- monoclinic lithium metatitanate: HSE06 (remark: without LO-TO splitting) highest phonon wavenumber at q = 0 (without LO–TO splitting) 755 1/cm
- tantalum tetratelluride (TaTe4) [P4/ncc]: r2SCAN+rVV10 volume per atom 30 Å³ per atom; vs experimental value: TaTe4 (P4cc): volume 28.89 Å³/atom (diffraction)
- Be2Ni2Mg [I4/mmm]: r2SCAN calculated density 4.56 g/cm^3, energy relative to competing phases 357 meV per atom, E_coh per atom 3.73 eV/atom, total DOS at the Fermi energy 0.42 per eV per atom
- Li2MgB4 [R-3m]: r2SCAN E_f -0.2 eV/atom
- YMgPtIn4 [P4/mmm]: r2SCAN volume per atom 23 Å³ per atom
- Rb2SbF5 [Cmcm]: r2SCAN net magnetization 0.0 μ_B/atom
- 3R-silver ferrite: r2SCAN m*_DOS,e 2.19 m_e, minimum directional electron effective mass 0.64 m_e, electron effective mass in the heaviest direction 4.87 m_e, vertical energy gap from the conduction band edge to the next band up 0.39 eV, hole DOS mass 5.19 m_e, smallest principal effective mass of holes 1.67 m_e
- Nb2BiTbO8 [P2]: HSE06 (remark: 4f levels left out) computed minimum direct band gap 3.83 eV
- AlInN2 [Pmc21]: r2SCAN E_f -0.8 eV/atom
- AlTcHf2 [Fm-3m]: r2SCAN calculated density 11.13 g/cm^3, energy relative to competing phases 101 meV per atom, E_coh per atom 6.09 eV/atom, total DOS at the Fermi energy 0.38 per eV per atom
- Sr3PbS4 [Pm-3m]: a calculation of effective masses (r2SCAN on HSE06's structure, without spin-orbit coupling) mean hole effective mass mh* 0.20 m_e, m*_DOS,e 0.794 m_e, minimum directional electron effective mass 0.241 m_e, electron effective mass in the heaviest direction 0.241 m_e, vertical energy gap from the conduction band edge to the next band up 0.00 eV, hole DOS mass 0.186 m_e
- RhRuAs2 [P21/m]: anisotropic Eliashberg theory in r2SCAN anisotropic Migdal–Eliashberg critical temperature Tc calculated with r²SCAN 1.3 K